With DFT (r2SCAN), we obtain for a CsCrTe2(11-20) slab (space group R-3m) (6.2 Å thick film) a highest spin moment of any atom of 3.600 μ_B.

Calculations on Ni substituting for Pd in Cr3PdN (space group R-3m) (1 in 7) with DFT (PBEsol) (remark: doubtful) yield a highest spin moment of any atom of 0.486 μ_B.

With hybrid DFT (HSE06), we obtain for CeTeCl (space group P4/nmm) a highest spin moment of any atom of 0.986 μ_B.

With PBEsol+SOC, we obtain for SrRuCoO6 (space group P312) a highest spin moment of any atom of 0.619 μ_B and a max. abs. orbital moment on a single atom of 0.052 μ_B.

With hybrid DFT (HSE06), we obtain for rock-salt MnN (space group Fm-3m) (remark: not the ground state) a highest spin moment of any atom of 3.780 μ_B. In the lab, MnN (theta-MnN, tetragonally distorted NaCl type, I4/mmm) shows an ordered moment of 3.3 μB (for Mn, 300 K, neutron powder diffraction).

Calculations on NpN (space group Fm-3m) with hybrid DFT (HSE06) yield a highest spin moment of any atom of 2.858 μ_B. Experiment gives NpN (Fm-3m) an ordered moment of 1.4 μB (for Np, on a polycrystal).

With DFT (r2SCAN), we obtain for CrAlF6 (space group R-3) a highest spin moment of any atom of 2.554 μ_B.

Calculations on Ruddlesden-Popper K3Ni2F7 with DFT (PBEsol) (remark: not the ground state) yield a highest spin moment of any atom of 1.697 μ_B.

Calculations on Ba3NiO4 (space group R-3c) with BLYP yield a highest spin moment of any atom of 1.235 μ_B.

Calculations on beta-RbCrCl3 (space group C2/m) with HISS (remark: not the ground state) yield a highest spin moment of any atom of 3.630 μ_B.

With DFT (PBEsol), we obtain for Te_{Br} in K2PtBr4 (space group P4/mmm) (substituted fraction x = 1/16) (remark: doubtful: the result may have an error that comes from the set-up or the analysis) a highest spin moment of any atom of 0.303 μ_B.

Calculations on Nd2O2S (space group P-3m1) with hybrid DFT (HSE06) yield a highest spin moment of any atom of 2.819 μ_B.

Calculations on V2Ni9Ga (space group P4/mmm) with DFT (PBEsol) (remark: doubtful) yield a highest spin moment of any atom of 0.141 μ_B.

With HISS, we obtain for V_{Mn}[0] (site 2 of 3) in Mn3Se4Te2 (space group P3m1) (calculated in a cell of 36 atoms) a highest spin moment of any atom of 4.081 μ_B.

With HISS, we obtain for FeBi2F8 (space group C2/m) a highest spin moment of any atom of 3.609 μ_B.

Calculations on CrVP2O8F2 (space group P-1) with DFT (r2SCAN) yield a highest spin moment of any atom of 2.492 μ_B.

With optPBE-vdW, we obtain for HoSI (space group Pmmn) a highest spin moment of any atom of 3.735 μ_B.

With DFT (r2SCAN), we obtain for Li3CoO (space group R-3m) a highest spin moment of any atom of 2.126 μ_B.

Calculations on RbTl2Tb3S6 (space group C2/m) with hybrid DFT (HSE06) yield a highest spin moment of any atom of 5.900 μ_B.

Calculations on LiMnPO4 (space group Cmcm) with mBEEF (remark: not the ground state) yield a highest spin moment of any atom of 4.610 μ_B. In experiments on LiMnPO4 (olivine, Pnma), the ordered moment is 5.2 μB (for Mn, neutron diffraction).

Calculations on MgMn2F6 (space group R-3) with DFT (r2SCAN) yield a highest spin moment of any atom of 4.367 μ_B.

With HISS, we obtain for an InNiO3(11-20) slab (space group R3c) (10.4 Å thick film) a highest spin moment of any atom of 1.116 μ_B.

With vdW-DF-cx, we obtain for Sr3CaIrO6 (space group R-3c) a highest spin moment of any atom of 0.556 μ_B.

Calculations on Cr4GeSe8 (space group R-3m) with HSE12s yield a highest spin moment of any atom of 3.249 μ_B.

Calculations on a MgLa2VO6(11-20) slab (space group R-3) (5.5 Å thick film) with DFT (PBEsol) (remark: doubtful: the result may have an error that comes from the set-up or the analysis) yield a highest spin moment of any atom of 0.707 μ_B.

With DFT (PBEsol), we obtain for GdAlF6 (space group Fm-3m) a highest spin moment of any atom of 6.859 μ_B.

Calculations on the (010) surface of KMnF4 (space group P21/c) (11.5 Å film) with BEEF-vdW yield a highest spin moment of any atom of 3.696 μ_B.

Calculations on a two-dimensional crystal of CrClBr2 (space group C2/m) (2-layer-thick film) with DFT (LDA) yield a highest spin moment of any atom of 3.017 μ_B.

Calculations on CuPtF6 (space group P-1) with vdW-DF yield a highest spin moment of any atom of 0.638 μ_B.

Calculations on a double perovskite Ba2HoTaO6(110) slab (5.9 Å thick film) with MS1 yield a highest spin moment of any atom of 3.898 μ_B.

Calculations on CuTa2O6 (space group P-1) with LDA+U (remark: not the ground state) yield a highest spin moment of any atom of 0.671 μ_B.

With DFT (r2SCAN), we obtain for Sr2CrTaO6 (space group I4/m) (remark: not the ground state) a highest spin moment of any atom of 2.504 μ_B.